| crystal | space group | case | observed | theory | remark | result |
|---|---|---|---|---|---|---|
| hexagonal Ti$_{3}$C$_{2}$As | P6$_{3}$/mmc | -2% biaxial strain in the (10-10) plane | - | PET-OMAD-S (machine-learned potential) | - | atomic volume 12 Å^3/atom |
| pyrochlore yttrium zirconate | - | +1.2% uniaxial strain along [001] | - | GGA-PBEsol | - | atomic volume 13 Å^3/atom |
| triclinic Al$_{2}$In$_{2}$Cu$_{4}$S$_{6}$TeSe | P1 | at 2 GPa | - | r²SCAN | - | calculated bandgap energy 1.1 eV |
| Zn4CuMgO6 | P3 | - | - | SevenNet-l3i5 (machine-learned potential) | - | atomic volume 12 Å^3/atom |
| monoclinic Bi$_{6}$S$_{4}$Se$_{2}$Te$_{3}$ | Cm | - | - | revM11 | - | calculated E$_{g}$^dir 4.892 eV |
| orthorhombic Bi$_{2}$SbS$_{4}$ | Imma | -1% uniaxial strain along [100] | - | HSE06 | - | atomic volume 26 Å^3/atom |
| monoclinic HgAsP | C2 | -3.6% uniaxial strain along [010], other dimensions held | - | GGA-PBEsol | - | mean nearest-neighbour distance 2.447 angstrom; shortest Hg–X distance (X in the first shell) 2.695 angstrom; longest Hg bond length in the first coordination shell 3.132 angstrom |
| triclinic W$_{2}$S$_{3}$I$_{2}$Br$_{2}$ | P1 | - | - | r2SCAN+rVV10 | doubtful: the cells may differ in a second way, such as a distortion that only some of them made, so their differences needn't come from the stated change | mean nearest-neighbour distance 2.410 angstrom; average distance from the S site to its 2 nearest neighbors 2.261 angstrom |
| tetragonal In$_{3}$Ir$_{4}$Ti | I4/mmm | - | - | MACE-MPA-0 (machine-learned potential) | - | bulk modulus 199 GPa |
| rhombohedral Bi$_{8}$Te$_{3}$ | R$\bar{3}$m | -1% biaxial strain in the (0001) plane | - | GFN1-xTB (tight binding) | - | atomic volume 32 Å^3/atom |
| monoclinic Ag$_{5}$CuAs$_{2}$S$_{8}$ | C2 | at 2 GPa | - | r2SCANh | - | calculated bandgap energy 1.5 eV |
| BaSrO2 | P4/mmm | - | - | MACE-MPA-0 (machine-learned potential) | - | G$_{H}$ 43.14 GPa; Young's modulus E in the Hill approximation 108.2 GPa; C11 128.8 GPa; C12 47.84 GPa; C13 42.04 GPa; C33 137.2 GPa |
| PbCdSn2Se4 | P2 | - | - | LDA | doubtful: it includes the strain energy of another functional's geometry | energy relative to the ordered I4/mmm structure 2.749 meV/atom |
| orthorhombic CdErCsTe$_{3}$ | Cmcm | -0.75% uniaxial strain along [001] | unstrained CdErCsTe3 (Cmcm): volume = 36.59 Å³/atom (293 K, diffraction) | GGA-PBEsol | - | atomic volume 36 Å^3/atom |
| tetragonal PtCsFrH$_{2}$ | I4mm | - | - | HSE06 | - | atomic volume 28 Å^3/atom |
| cubic RhTlCs$_{2}$Cl$_{6}$ | Fm$\bar{3}$m | - | - | revM06 | - | calculated bandgap energy 4.5 eV |